DFT results

Compound; Space group; Theory; Bulk modulus B [GPa]; experiment
tetragonal SrCa2Ti2O7; I4/mmm, #139; r2SCAN meta-GGA; 165; -
alpha-aluminum oxide hydroxide; -; r²SCAN+rVV10; 160; bulk modulus = 145.3 GPa (ultrasonics by Haussühl)
cubic Pd3In7; Im-3m, #229; r2SCAN meta-GGA; 86; -
triclinic Hf3SnO8; P1, #1; r2SCAN meta-GGA; 215; -